Simulation summary

| compound | symmetry | system | method | remark | average volume per atom [Å³ per atom] | experiment |
|---|---|---|---|---|---|---|
| TiWHfN3 | #44 | - | vdW-DF-C09 | - | 10.4 | - |
| zinc-blende AlAs | F-43m | - | DFT-PBEsol | - | 22.9 | volume = 22.67 Å³/atom (diffraction) |
| HNiO2 | #12 | - | DFT-PBEsol | - | 7.7 | - |
| Hg2Zn2S3Se | P3m1 | - | Stillinger-Weber (force field) | - | 23.0 | - |
| GeSi5 | #10 | at 2 GPa | SevenNet-0 (machine-learned potential) | - | 20.4 | - |
| Ag5Sr | #191 | - | MS2 | - | 21.2 | volume = 21.29 Å³/atom (diffraction) |
| HgSnAsBi | #160 | - | DFT-PBE | - | 35.3 | - |
| Ti3ZrSi8 | #38 | +1.5% uniaxial strain along [100] | DFT-PBEsol | - | 14.6 | - |
| Al3GaP3As | #8 | - | PET-MAD-S 1.6+D3(BJ) (machine-learned potential) | - | 20.7 | - |
| Al3Ta3C5 | #194 | - | DFT-PBEsol | - | 11.0 | - |
| L12-ordered Fe3Pt | - | - | DFT-PBEsol | - | 12.4 | volume = 12.97 Å³/atom (diffraction) |
| Ag3InO2 | #166 | - | PBE+D3(BJ) | - | 19.0 | - |
| dhcp aluminum | - | - | DFT-PBEsol | - | 16.2 | Al (Fm-3m): volume = 16.60 Å³/atom (diffraction) |
| MgZnO2 | P-6m2 | - | DFT-r2SCAN | - | 11.1 | - |
| BeLiAs | #194 | - | PET-MAD-S 1.6 (machine-learned potential) | - | 15.8 | BeLiAs (P4/nmm): volume = 14.57 Å³/atom (diffraction) |
| AlCuTi2 | #65 | +3.6% uniaxial strain along [100] | EAM (force field) | - | 16.1 | - |
| Ge3Si | P3m1 | -0.5% uniaxial strain along [0001] | PET-MAD-S 1.6 (machine-learned potential) | - | 22.1 | - |
| ZnLiC12 | #191 | - | DFT-r2SCAN | doubtful: it relaxed to a cell whose proportions differ from the given one's by over 8% | 12.0 | - |
| ZnHgSeTe | #25 | - | PBE+D3(BJ) | - | 25.4 | - |
| Mn3CrCu4O8 | #166 | - | PBE+U | - | 12.0 | - |
| tetragonal hafnium dioxide | - | - | DFT (LDA) | - | 10.6 | HfO2 (P21/c): volume = 11.53 Å³/atom (diffraction) |
| Sb2S2Te | I41md | - | r2SCAN+D3(BJ) | - | 32.1 | - |
| MgCu2-type lanthanum dialuminide | - | - | PET-MAD-S 1.6 (machine-learned potential) | - | 22.6 | - |
| B2 AuZn | Pm-3m | at 15 GPa | DFT-PBE | - | 14.7 | AuZn (Pm-3m) at ambient pressure: volume = 15.58 Å³/atom (diffraction) |